formula & space group & method & atomic volume [A^3/atom] & measured \\
\hline
C3H & P63/mcm & r²SCAN & 6 & - \\
LiCaTeI & P4/mmm & r2SCAN+rVV10 & 30 & - \\
GeSi2O6 & C2 & r²SCAN & 13 & - \\
tetragonal β-bismuth(III) oxide & - & r²SCAN & 17 & volume 16.88 Å³/atom (diffraction) \\
VRbCl3F3 & R3m & r2SCAN+rVV10 & 22 & - \\
ScCdAgI6 & P1 & r2SCAN+rVV10 & 36 & - \\
HgNaP & P63mc & r²SCAN & 23 & - \\
CuNa3GeS4 & C2 & rev-vdW-DF2 & 22 & - \\
BaPt2O4 & P-1 & r²SCAN & 14 & - \\
Zr3B2N2 & R-3m & r²SCAN & 11 & - \\
BaSrBr4 & Pmc21 & r2SCAN+rVV10 & 32 & - \\
trigonal iridium ditelluride & - & GGA-PBE & 25 & IrTe2 (C2): volume 23.77 Å³/atom (100 K, diffraction) \\